Calculated properties

Compound	Space group	Theory	Bulk modulus K [GPa]	experiment
MnAl2O4 spinel	Fd-3m	PBE+U	178	bulk modulus 200 GPa (single crystal, Brillouin scattering)
tiemannite (HgSe)	-	HSE	51	bulk modulus 53.8 GPa
orthorhombic Bi2S3	-	r2SCAN+D3, Reuss's bound, as under hydrostatic pressure	33	bulk modulus 36.6 GPa
layered LiCoO2	R-3m	HSE06, Reuss's bound, as under hydrostatic pressure	161	bulk modulus 149.2 GPa